{"compound": "NbSe2", "space_group": "Pa-3", "method": "vdW-DF3-opt2", "speed of sound (shear waves, polycrystal) [km s⁻¹]": 2.096, "ΘD (elastic) [K]": 252.9, "experimental value": "NbSe2 (layered hexagonal, P63/mmc): Debye temperature 224 K (single crystal, calorimetric, specific heat)"}
{"compound": "MnGaSbS", "space_group": "R3m", "method": "r²SCAN", "remark": "not the ground state", "volume [Å³ per atom]": 25.7}
{"compound": "BeCd5S3Te3", "space_group": "Cm", "system": "ε_biax = -3.6% in the (001) plane", "method": "r²SCAN", "largest S–ligand distance in the first coordination shell [angstrom]": 2.573, "lattice strain perpendicular to the (001) planes [%]": 4.130}
{"compound": "Pb4Hg2SeTe5", "space_group": "Cm", "method": "MACE-MPA-0 (machine-learned potential)", "formation energy from the elements [eV atom⁻¹]": -0.28}